Calculated properties

| Crystal | Space group | System | Theory | Remark | Average volume per atom [Å³/atom] | experimental value |
|---|---|---|---|---|---|---|
| HgSb3 | Pm-3m | - | PBE | - | 27.3 | - |
| ZrTiO4 | P21/m | - | PBE | - | 11.1 | - |
| ZrTi3O8 | Cm | +1% (010) biaxial strain | CHGNet 0.3.0 (machine-learned potential) | - | 12.7 | - |
| Co2SiO4 | Fd-3m | -3% (001) biaxial strain | SevenNet-l3i5 (machine-learned potential) | - | 9.8 | unstrained Co2SiO4 (Pnma): volume 10.56 Å³/atom (300 K, diffraction) |
| W6PtAl | Pm-3 | - | EAM (force field) | - | 16.7 | - |
| SrSnO3 | P4/mbm | +0.8% (001) biaxial strain | rigid-ion Morse (force field) | - | 13.5 | unstrained SrSnO3 (Pnma): volume 13.13 Å³/atom (diffraction) |
| Y2Sc3N5 | R-3m | -0.5% (0001) biaxial strain | LDA | - | 12.0 | - |
| Ta | Im-3m | - | CHGNet 0.3.0 (machine-learned potential) | - | 18.4 | volume 18.01 Å³/atom (diffraction) |
| chalcopyrite CuTlSe2 | - | - | WC | - | 26.0 | volume 24.81 Å³/atom (diffraction) |
| BaSrTi2O6 | P4/mmm | - | PET-OMat-S (machine-learned potential) | - | 12.7 | - |
| MnO | P42/mmc | - | LDA | not the ground state | 10.1 | MnO (Fm-3m): volume 10.97 Å³/atom (diffraction) |
| Al2SbCl | P-6m2 | - | rev-vdW-DF2 | - | 26.7 | - |